DFT results

Crystal	Space group	Case	Functional	Mean atomic volume [Å3/atom]	experiment
Ti2CaBaO6	P4/mmm, no. 123	+1.6% strain applied along the [110] axis	rigid-ion Morse (force field)	12.2	-
Ag	Im-3m, no. 229	-	DFT-LDA	16.1	Ag (Fm-3m): volume 16.87 Å³/atom (diffraction)